{"compound": "SrCu2O2", "space_group": "I41/amd", "method": "HSE", "theoretical direct band gap [eV]": 3.12, "theoretical energy gap including spin-orbit interaction [eV]": 3.08, "measured": "band gap 3.2 eV (p-type), band gap 3.3 eV (tetragonal, direct)"}
{"compound": "copper cobalt bromide (CuCoBr4)", "space_group": "I-4, tetragonal", "method": "r²SCAN", "ρ [g/cc]": 4.09, "decomposition energy (negative if stable) [meV/atom]": 36, "atomization energy per atom [eV per atom]": 2.83}
{"compound": "silicon monotelluride", "space_group": "Cmc21, orthorhombic", "method": "r²SCAN+D4, harmonic", "r2SCAN wavenumber of the lowest Γ-point optical phonon (negative when imaginary) [cm⁻¹]": 56, "highest q = 0 phonon frequency from the analytic part of the r2SCAN dynamical matrix [cm⁻¹]": 506, "minimum r2SCAN phonon frequency at cell-doubling zone-boundary points (negative if imaginary) [cm⁻¹]": 22, "frequency of the leading phonon instability in r²SCAN (negative, 0 if no mode is unstable) [cm⁻¹]": 0, "r²SCAN maximum phonon frequency ω_max [cm⁻¹]": 508, "mean vibrational frequency from the r²SCAN functional [cm⁻¹]": 209}
{"compound": "yttrium cadmium silicide (Y6CdSi2)", "space_group": "Immm, orthorhombic", "method": "r²SCAN", "total magnetic moment per atom [Bohr magnetons per atom]": 0.0}
{"compound": "defect chalcopyrite HgAl2S4", "method": "AFQMC on the volume (with the RPA's size correction and r²SCAN's curve)", "V_AFQMC [A^3/atom]": 22.16, "bulk modulus K calculated with AFQMC [GPa]": 45, "measured": "volume 22.07 Å³/atom (diffraction)"}
{"compound": "NaTi(HPO4)(PO4)", "space_group": "Pc", "method": "r²SCAN+U", "average volume per atom [A^3/atom]": 11}
{"compound": "ThFe2SiC", "space_group": "Cmcm, orthorhombic", "method": "r²SCAN", "bulk modulus K [GPa]": 144}
{"compound": "hexagonal cadmium sulfide", "method": "a calculation of effective masses (r²SCAN on HSE06's structure, without spin-orbit coupling)", "splitting between the top two valence bands at the VBM [eV]": 0.00}
{"compound": "perovskite CaRhO3", "method": "r²SCAN", "bulk modulus K [GPa]": 185}
{"compound": "strontium gallium selenide (SrGa4Se7)", "space_group": "Pmn21, orthorhombic", "method": "HSE", "theoretical direct band gap [eV]": 2.76}
{"compound": "calcium lead titanium oxide (Ca3PbTi4O12)", "space_group": "Pm, monoclinic", "method": "HSE", "E_f [eV per atom]": -3.0}
{"compound": "strontium dialuminate", "space_group": "C2/c, monoclinic", "method": "r²SCAN", "E_f [eV per atom]": -3.3}
{"compound": "Zn5Te4Se", "space_group": "Imm2, orthorhombic", "system": "(152)-oriented surface", "method": "r²SCAN+rVV10", "surface energy σ [J/m^2]": 0.5}
{"compound": "hafnium carbide (Hf6C)", "space_group": "R-3, rhombohedral", "system": "(0001)-oriented surface", "method": "r²SCAN", "surface energy σ [J/m^2]": 2.0}
{"compound": "Zr3TlO", "space_group": "Cmcm", "method": "r²SCAN", "shear modulus of elasticity [GPa]": 47, "tensile modulus [GPa]": 127}
{"compound": "SrSn(PO4)2", "space_group": "C2/c, monoclinic", "system": "(311)-oriented surface", "method": "r²SCAN", "surface energy σ [J/m^2]": 0.8}
{"compound": "lanthanum germanide (La3Ge7)", "space_group": "Cmmm, orthorhombic", "method": "r²SCAN", "ratio of the second-largest to the largest principal plasma energy": 0.97, "fraction of incident solar radiation absorbed by a flat surface [%]": 36, "visible light transmission (VLT) at 10 nm film thickness [%]": 27, "plasmonic figure of merit −ε′/ε″ at 633 nm": 0.32, "633 nm reflectivity [%]": 61, "ΔR between polarizations at 633 nm [points]": 16}
{"compound": "lithium magnesium gallium selenide (LiMg2GaSe4)", "space_group": "Pmn21, orthorhombic", "system": "temperature: 900, bands: hse06, carriers: holes, doping: 19", "method": "AMSET without the carriers' screening of phonons (r²SCAN's bands fitted to HSE06's, with spin-orbit coupling)", "AMSET-calculated hole mobility μh at 900 K [cm²/(V s)]": 2, "AMSET hole mobility along the second-best axis at 900 K [cm²/(V s)]": 2, "polar optical phonon (POP) fraction of intrinsic hole scattering at 900 K [%]": 93, "polar optical phonon scattering rate of holes in the pure crystal at 900 K [per ps]": 449.2, "AMSET carrier mobility at a p-type doping level of 10¹⁹ cm⁻³ and T = 900 K [cm²/(V s)]": 2, "AMSET-predicted p-type electrical conductivity at a carrier density of 10¹⁹ cm⁻³ and T = 900 K [S/cm]": 3}
{"compound": "YHf2N3", "space_group": "I4/mmm", "system": "(112) surface", "method": "r²SCAN", "surface energy σ [J/m^2]": 1.7}
{"compound": "monoclinic strontium chromate", "method": "r²SCANh", "high-frequency dielectric constant ε∞": 3.27, "lowest optical phonon frequency at Γ [cm⁻¹]": 62, "highest zone-centre phonon wavenumber with the longitudinal-optical (LO) correction [cm⁻¹]": 1039}
{"compound": "gadolinium tritelluride", "space_group": "Cmcm, orthorhombic", "method": "r²SCAN+rVV10", "bulk modulus K [GPa]": 46}
{"compound": "intermetallic Li2Cu3", "space_group": "P-1, triclinic", "method": "GGA-PBEsol", "ρ [g/cc]": 5.23, "decomposition energy (negative if stable) [meV/atom]": 11, "DOS at EF [per eV per atom]": 0.32}
{"compound": "Hg2SeS", "space_group": "P3221", "method": "r²SCAN with the gap of HSE06, with independent particles", "imaginary refractive index k of the film at 365 nm": 0.68, "film RI at 365 nm": 3.97}
{"compound": "potassium palladium arsenide (K2PdAs2)", "space_group": "Cmcm, orthorhombic", "method": "HSE", "theoretical direct band gap [eV]": 1.69, "ρ [g/cc]": 3.87, "decomposition energy (negative if stable) [meV/atom]": -94}
{"compound": "bismuth selenide (Bi8Se3)", "space_group": "R-3m, rhombohedral", "method": "r²SCAN+rVV10", "remark": "without scattering by electrons; metallic, and in good metals electrons carry most of the heat; the lattice part leaves out scattering by electrons, so may be too high", "average lattice thermal conductivity κL at 300 K without isotope scattering (Boltzmann transport equation, r2SCAN) [W m-1 K-1]": 1.32}
{"compound": "intermetallic BaAu10Pb", "space_group": "Pmmm, orthorhombic", "method": "r²SCAN", "bulk modulus K [GPa]": 101}
{"compound": "barium bismuth indium sulfide (Ba2BiInS5)", "space_group": "Cmc21, orthorhombic", "method": "r²SCAN+rVV10", "κL along a at 300 K (BTE, r2SCAN) [W m-1 K-1]": 2.80, "lattice thermal cond. κ_latt ∥ b (T = 300 K, r2SCAN, Boltzmann eq.) [W m-1 K-1]": 1.02, "κL along c at 300 K (r2SCAN-BTE) [W m-1 K-1]": 1.17, "phonon MFP at 50% of cumulative κL at 300 K from the Boltzmann transport equation with r2SCAN [nm]": 21.4, "average lattice thermal conductivity κL at 300 K without isotope scattering (Boltzmann transport equation, r2SCAN) [W m-1 K-1]": 1.67, "four-phonon contribution to the total scattering rate of heat-carrying phonons at 300 K (BTE, r2SCAN) [%]": 8.3}
{"compound": "Ba2CePtO6", "space_group": "Fm-3m", "method": "HSE", "theoretical direct band gap [eV]": 3.23}
{"compound": "titanium tantalum carbide (TiTaC2)", "space_group": "P4/mmm, tetragonal", "method": "r²SCAN", "total magnetic moment per atom [Bohr magnetons per atom]": 0.0}
{"compound": "Bi2GeS4", "space_group": "R-3m, rhombohedral", "method": "r²SCAN+rVV10", "bulk modulus K [GPa]": 40}
{"compound": "magnesium vanadium oxide (Mg6VO8)", "space_group": "Fm-3m, cubic", "method": "HSE", "theoretical band-gap energy [eV]": 3.0}
{"compound": "scandium tin oxide (Sc6Sn2O)", "space_group": "Fm-3m, cubic", "method": "r²SCAN", "theoretical band-gap energy [eV]": 0.0}